{"formula": "ScNbH2", "sg": "Pmmm", "xc": "PBE", "a-axis length [Å]": 3.069, "cell parameter along the b axis [Å]": 3.089, "lattice parameter c [Å]": 4.916, "theoretical density [g/cm3]": 4.985, "nearest-neighbor distance averaged over all atoms [Å]": 1.949, "distance from scandium to the closest atom in its first coordination shell [Å]": 2.013}
{"formula": "orthorhombic FePtPdNi", "sg": "Pmmm, No. 47", "xc": "PBE", "a-axis length [Å]": 3.668, "cell parameter along the b axis [Å]": 3.845, "lattice parameter c [Å]": 3.871, "theoretical density [g/cm3]": 12.65, "nearest-neighbor distance averaged over all atoms [Å]": 2.657}
{"formula": "orthorhombic GeSi3", "sg": "Pmn21, No. 31", "case": "(001) biaxial strain, ε = +1.5%", "xc": "PBEsol", "a-axis length [Å]": 3.940, "cell parameter along the b axis [Å]": 7.883, "lattice parameter c [Å]": 5.412, "theoretical density [g/cm3]": 3.100, "nearest-neighbor distance averaged over all atoms [Å]": 2.375, "distance from germanium to the closest atom in its first coordination shell [Å]": 2.404}
{"formula": "trigonal Ga7AlN8", "sg": "P3m1, No. 156", "case": "(0001) biaxial strain, ε = +2%", "xc": "PBEsol", "a-axis length [Å]": 3.236, "lattice parameter c [Å]": 20.45, "theoretical density [g/cm3]": 5.615, "nearest-neighbor distance averaged over all atoms [Å]": 1.951, "distance from aluminum to the closest atom in its first coordination shell [Å]": 1.899, "maximum first-shell Al–neighbour separation r_max [Å]": 1.946}
{"formula": "Ta2NbCrN4", "sg": "P3m1", "case": "-1.5% biaxial strain in the (11-20) plane", "xc": "PBE", "a-axis length [Å]": 3.129, "lattice parameter c [Å]": 11.42, "theoretical density [g/cm3]": 9.495, "nearest-neighbor distance averaged over all atoms [Å]": 1.943, "distance from chromium to the closest atom in its first coordination shell [Å]": 1.858, "maximum first-shell Cr–neighbour separation r_max [Å]": 1.933}
{"formula": "monoclinic Sn4S5Se3", "sg": "Cm, No. 8", "case": "[010] axis strained uniaxially by +1.5%", "xc": "PBE+D3(BJ)", "a-axis length [Å]": 24.28, "cell parameter along the b axis [Å]": 3.790, "lattice parameter c [Å]": 6.439, "theoretical density [g/cm3]": 5.072, "nearest-neighbor distance averaged over all atoms [Å]": 2.616, "distance from tin to the closest atom in its first coordination shell [Å]": 2.581}
{"formula": "monoclinic NbMo3N4", "sg": "P2/m, No. 10", "xc": "r²SCAN", "a-axis length [Å]": 4.961, "cell parameter along the b axis [Å]": 2.880, "lattice parameter c [Å]": 5.711, "theoretical density [g/cm3]": 8.888, "nearest-neighbor distance averaged over all atoms [Å]": 2.181, "cell angle beta (conventional cell) [degrees]": 90.13}
{"formula": "monoclinic scandium orthoaluminate (ScAlO3)", "sg": "Cm, No. 8", "case": "[001] axis strained uniaxially by -1.2%", "xc": "PBEsol", "a-axis length [Å]": 12.61, "cell parameter along the b axis [Å]": 3.111, "lattice parameter c [Å]": 5.843, "theoretical density [g/cm3]": 3.598, "nearest-neighbor distance averaged over all atoms [Å]": 1.862, "distance from oxygen to the closest atom in its first coordination shell [Å]": 1.794, "observed": "unstrained ScAlO3 (perovskite, Pnma): density = 4.28 g/cm³"}
{"formula": "rhombohedral Zn3InAlO6", "sg": "R3m, No. 160", "case": "(0001) biaxial strain, ε = -2%", "xc": "PBEsol", "a-axis length [Å]": 3.188, "lattice parameter c [Å]": 42.08, "theoretical density [g/cm3]": 5.836, "nearest-neighbor distance averaged over all atoms [Å]": 1.946, "distance from zinc to the closest atom in its first coordination shell [Å]": 1.958, "maximum first-shell Zn–neighbour separation r_max [Å]": 1.968}
{"formula": "rhombohedral lithium metaantimonate (LiSbO3)", "sg": "R-3, No. 148", "xc": "PBE", "a-axis length [Å]": 5.274, "lattice parameter c [Å]": 14.78, "theoretical density [g/cm3]": 4.946, "nearest-neighbor distance averaged over all atoms [Å]": 2.020, "distance from oxygen to the closest atom in its first coordination shell [Å]": 2.008, "maximum first-shell O–neighbour separation r_max [Å]": 2.066, "observed": "c = 14.57 Å (powder)"}
{"formula": "orthorhombic V3CrO8", "sg": "Immm, No. 71", "xc": "PBE", "a-axis length [Å]": 5.717, "cell parameter along the b axis [Å]": 6.445, "lattice parameter c [Å]": 6.475, "theoretical density [g/cm3]": 4.633, "nearest-neighbor distance averaged over all atoms [Å]": 1.903}
{"formula": "WMoN", "sg": "I-4m2", "xc": "r²SCAN", "a-axis length [Å]": 4.278, "lattice parameter c [Å]": 7.904, "theoretical density [g/cm3]": 13.49, "nearest-neighbor distance averaged over all atoms [Å]": 2.104}
{"formula": "orthorhombic TiTaSi4", "sg": "Amm2, No. 38", "xc": "PBEsol", "a-axis length [Å]": 3.573, "cell parameter along the b axis [Å]": 3.528, "lattice parameter c [Å]": 13.58, "theoretical density [g/cm3]": 6.619, "nearest-neighbor distance averaged over all atoms [Å]": 2.503}
{"formula": "tetragonal Ba2ZrPbO6", "sg": "P4/mmm, No. 123", "case": "[001] axis strained uniaxially by +1.5%", "xc": "PBEsol", "a-axis length [Å]": 4.220, "lattice parameter c [Å]": 8.549, "theoretical density [g/cm3]": 7.297, "nearest-neighbor distance averaged over all atoms [Å]": 2.277, "distance from oxygen to the closest atom in its first coordination shell [Å]": 2.083, "maximum first-shell O–neighbour separation r_max [Å]": 2.192}
{"formula": "monoclinic Co7Cu", "sg": "C2/m, No. 12", "case": "[001] axis strained uniaxially by +1%", "xc": "PBEsol", "a-axis length [Å]": 7.763, "cell parameter along the b axis [Å]": 3.485, "lattice parameter c [Å]": 7.049, "theoretical density [g/cm3]": 9.297, "nearest-neighbor distance averaged over all atoms [Å]": 2.442, "distance from copper to the closest atom in its first coordination shell [Å]": 2.466}
{"formula": "monoclinic MgSnGe2N4", "sg": "Cm, No. 8", "case": "under an applied pressure of 5 GPa", "xc": "r²SCAN", "a-axis length [Å]": 8.801, "cell parameter along the b axis [Å]": 5.531, "lattice parameter c [Å]": 5.065, "theoretical density [g/cm3]": 5.547, "nearest-neighbor distance averaged over all atoms [Å]": 1.891, "distance from magnesium to the closest atom in its first coordination shell [Å]": 2.042}
{"formula": "orthorhombic Fe3Co2Pt", "sg": "Imma, No. 74", "case": "(001) biaxial strain, ε = +1%", "xc": "PBE", "a-axis length [Å]": 3.949, "cell parameter along the b axis [Å]": 6.524, "lattice parameter c [Å]": 11.64, "theoretical density [g/cm3]": 10.64, "nearest-neighbor distance averaged over all atoms [Å]": 2.480, "distance from cobalt to the closest atom in its first coordination shell [Å]": 2.455}
{"formula": "L10 NiCu", "sg": "P4/mmm", "xc": "PBEsol", "a-axis length [Å]": 2.468, "lattice parameter c [Å]": 3.544, "theoretical density [g/cm3]": 9.403, "nearest-neighbor distance averaged over all atoms [Å]": 2.468, "shortest Ni–X distance (X any atom) [Å]": 2.468}
{"formula": "orthorhombic TiTaNbRu3", "sg": "Pmm2, No. 25", "case": "under an applied pressure of 8 GPa", "xc": "PBEsol", "a-axis length [Å]": 3.022, "cell parameter along the b axis [Å]": 6.047, "lattice parameter c [Å]": 9.584, "theoretical density [g/cm3]": 11.85, "nearest-neighbor distance averaged over all atoms [Å]": 2.629, "distance from niobium to the closest atom in its first coordination shell [Å]": 2.624}
{"formula": "Hf3RuNi2Ge3", "sg": "Amm2", "xc": "PBE", "a-axis length [Å]": 3.834, "cell parameter along the b axis [Å]": 11.28, "lattice parameter c [Å]": 6.575}
{"formula": "orthorhombic Tb8Gd4Co5Bi", "sg": "Immm, No. 71", "xc": "PBE+U", "a-axis length [Å]": 9.496, "cell parameter along the b axis [Å]": 9.581, "lattice parameter c [Å]": 9.980}
{"formula": "rhombohedral Co3PtSi4", "sg": "R3, No. 146", "case": "under an applied pressure of 4 GPa", "xc": "PBEsol", "a-axis length [Å]": 6.314, "lattice parameter c [Å]": 7.843, "theoretical density [g/cm3]": 8.909, "nearest-neighbor distance averaged over all atoms [Å]": 2.331, "⟨d⟩ from the Pt site to its 13 NNs [Å]": 2.597}
{"formula": "β-trilithium vanadate", "xc": "PBE", "a-axis length [Å]": 6.349, "cell parameter along the b axis [Å]": 5.473, "lattice parameter c [Å]": 5.002, "theoretical density [g/cm3]": 2.594, "nearest-neighbor distance averaged over all atoms [Å]": 1.821, "observed": "a = 6.336, b = 5.456, c = 4.96 Å (powder X-ray diffraction, on the paper's own axes)"}
{"formula": "orthorhombic Na2Ge2Se5", "sg": "Cmcm, No. 63", "xc": "PBEsol", "a-axis length [Å]": 13.32, "cell parameter along the b axis [Å]": 13.38, "lattice parameter c [Å]": 10.98, "theoretical density [g/cm3]": 3.980, "nearest-neighbor distance averaged over all atoms [Å]": 2.491, "distance from selenium to the closest atom in its first coordination shell [Å]": 2.304, "observed": "a = 13.507, b = 13.363, c = 11.034 Å (diffraction, on the paper's own axes); Na2Ge2Se5 (orthorhombic, first modification): density = 4.071 g/cm³ (X-ray density)"}